Calculated properties

[r2SCAN, against HSE06's band edges] CuInSi2P4 (space group I-42m), interstitial H: donor ionization energy = 0.55 eV, acceptor charge transition level referenced to the VBM = 0.49 eV, trap depth of the deepest defect level, relative to the nearest band edge = 0.49 eV, formation energy of interstitial H⁺ with the Fermi level at the valence band maximum = 1.30 eV
[DFT-r2SCAN] Y₄Sc₃S₈ (yttrium scandium sulfide) (space group I4/mmm): calculated energy gap = 0.00 eV
[r2SCAN+rVV10] Hg₅(SO₄)S₄ (010) surface (space group P1) (remark: a learned potential puts a cut that couldn't be used 0.10 J/m² lower; the crystal distorts in a learned potential): E_vac − E_VBM (semilocal DFT) = 6.25 eV, electron affinity Eea calculated with a semilocal XC functional = 4.46 eV
[the study of doping limits (r2SCAN, against HSE06's band edges)] In7GaAl8As16 (space group P-4): p-type pinning energy relative to the VBM = -0.33 eV, n-type doping limit below the conduction band minimum = -0.45 eV
[r2SCAN, over all directions] 2H-YCuO₂: electron effective mass m* = 0.84 m0
[r2SCAN+rVV10] BiSc2O3Cl3 (space group P31m): formation energy = -2.57 eV atom⁻¹
[r2SCAN+rVV10] BiHgO2Cl (space group P21/m): crystallographic density Dx = 8.25 g cm⁻³, E_hull (compound itself excluded from the hull) = 34 meV per atom, E_coh = 3.11 eV atom⁻¹
[DFT-r2SCAN] Ca₂PbZrO₆ (calcium lead zirconium oxide) (space group P2₁/c): mean atomic volume = 13.3 A^3/atom
[HSEsol] ZnGa₂P₄H₄ (space group I-4): calculated energy gap = 2.79 eV
[DFT-r2SCAN] PdRuO₄ (palladium ruthenium oxide) (space group P2/m): magnetic moment per atom = 0.00 Bohr magnetons per atom
[DFT-r2SCAN] HfTa₂V₂C₄As (space group P6₃/mmc), rich: C: surface formation energy of the most favourable termination of the easiest face at the C-rich extreme = 0.99 J/m², electron work function for the energetically most favorable surface orientation and termination in the carbon-rich limit = 5.52 eV
[r2SCAN+rVV10] LiBi₄S₇ (lithium bismuth sulfide) (space group P1): G = 15 GPa, Young's modulus = 39 GPa
[DFT-r2SCAN] LuYSc₂O₆ (lutetium yttrium scandium oxide) (space group R-3): crystallographic density Dx = 5.83 g cm⁻³, E_hull (compound itself excluded from the hull) = 55 meV per atom, E_coh = 7.16 eV atom⁻¹
[r2SCANh] delafossite cuprous ferrite (space group R-3m): formation energy = -1.33 eV atom⁻¹; vs experiment: formation enthalpy = -1.329 eV/atom (298 K, Kubaschewski's thermochemical tables)
[DFT-r2SCAN] Bi₃GeVMoO₁₂ (010) surface (space group P2) (remark: may be polar): E_surf = 0.38 J/m²
[r2SCAN+rVV10] Mn₂Ga₂Se₅ (manganese gallium selenide) (space group P-3m1): calculated energy gap = 0.16 eV
[DFT-r2SCAN] Ir₂Cu₃Ge₂ (iridium copper germanide) (space group Ibam), (010) surface plane: E_surf = 1.06 J/m²
[DFT-r2SCAN] NiCuZn₂ intermetallic (space group P4/mmm): G = 45 GPa, Young's modulus = 122 GPa
[r2SCAN+rVV10] AcSCl (space group R-3m): crystallographic density Dx = 5.58 g cm⁻³, E_hull (compound itself excluded from the hull) = 0 meV per atom, E_coh = 5.48 eV atom⁻¹
[DFT-r2SCAN] Cs2Mo3Te4 (space group Pm-3m), neutral Te vacancy: ΔM_tot per vacancy = 0.00 μ_B
[r2SCAN+rVV10] Li3MgZnAl7Sb4Te8 (space group P1): formation energy = -0.60 eV atom⁻¹
[DFT-r2SCAN] Dy2O3 (space group R-3c) (remark: 4f moments left out): magnetic moment per atom = 0.00 Bohr magnetons per atom
[DFT-r2SCAN] Zr₅Ge₃O₁₆ (space group I-4): magnetic moment per atom = 0.00 Bohr magnetons per atom
[r2SCAN+rVV10] Pd₈BiS (palladium bismuth sulfide) (space group I4/mmm): crystallographic density Dx = 11.15 g cm⁻³, E_hull (compound itself excluded from the hull) = 78 meV per atom, E_coh = 4.27 eV atom⁻¹, N(EF) = 0.65 per eV per atom